DFT results

1. cubic perovskite BaBiO3: HSE12 Poisson's ratio (Voigt–Reuss–Hill average) 0.277, speed of sound (longitudinal, polycrystalline) 5.223 km/s, polycrystalline transverse sound velocity 2.899 km/s, elastic-constant Debye temperature TD 378.2 K
2. Be4FeSn in F-43m: PBEsol Poisson's ratio (Voigt–Reuss–Hill average) 0.234, speed of sound (longitudinal, polycrystalline) 6.981 km/s, polycrystalline transverse sound velocity 4.112 km/s, elastic-constant Debye temperature TD 632.3 K
3. Lu2Zr2S7 in Fd-3m: PBEsol Poisson's ratio (Voigt–Reuss–Hill average) 0.366, speed of sound (longitudinal, polycrystalline) 4.785 km/s, polycrystalline transverse sound velocity 2.197 km/s, elastic-constant Debye temperature TD 261.8 K
4. Ti3Ir in Fm-3m: HSE06 (remark: not the ground state) Poisson's ratio (Voigt–Reuss–Hill average) 0.273, speed of sound (longitudinal, polycrystalline) 5.904 km/s, polycrystalline transverse sound velocity 3.298 km/s, elastic-constant Debye temperature TD 437.0 K [experimental value: Ti3Ir (Pm-3n): Debye temperature = 239 K (polycrystal, calorimetric, T³ term of the low-temperature heat capacity)]
5. ZrSb in P2_13: r2SCAN Poisson's ratio (Voigt–Reuss–Hill average) 0.263, speed of sound (longitudinal, polycrystalline) 4.991 km/s, polycrystalline transverse sound velocity 2.830 km/s, elastic-constant Debye temperature TD 330.2 K
6. TiB12 in Fm-3m, in the HfB12 lattice: r2SCAN Poisson's ratio (Voigt–Reuss–Hill average) 0.168, speed of sound (longitudinal, polycrystalline) 12.66 km/s, polycrystalline transverse sound velocity 7.996 km/s, elastic-constant Debye temperature TD 1327 K
7. Cr3Fe in Pm-3n: LDA (remark: doubtful) Poisson's ratio (Voigt–Reuss–Hill average) 0.309, speed of sound (longitudinal, polycrystalline) 7.690 km/s, polycrystalline transverse sound velocity 4.042 km/s, elastic-constant Debye temperature TD 613.6 K
8. TlInF6 in R-3, in the BiInF6 lattice: r2SCAN (remark: doubtful: two programs disagree under PBEsol) Poisson's ratio (Voigt–Reuss–Hill average) -0.012, speed of sound (longitudinal, polycrystalline) 2.436 km/s